First-principles data

Q: What does WC give for AgAlS2 (silver aluminum disulfide) [P3m1, no. 156]?
A: The atomic volume is 17.9 Å³/atom.
When AgAlS2 (P3m1) is measured, the volume is 18.14 Å³/atom (diffraction).

Q: What does r²SCAN give for MgCu2-type YNi2?
A: The minimum optical phonon frequency ω_min at the Γ point (imaginary modes negative) is 128.8 cm⁻¹.

Task: estimate the SCAN result for magnesium molybdenum fluoride (MgMoF6) [Fm-3m, no. 225] (remark: doubtful: it includes the strain energy of another functional's geometry).
Answer: enthalpy of formation -3.09 eV atom⁻¹

Q: What does GGA-PBEsol give for intermetallic Ti5Cd3 [Cmmm, no. 65]?
A: The minimum optical phonon frequency ω_min at the Γ point (imaginary modes negative) is 83.00 cm⁻¹.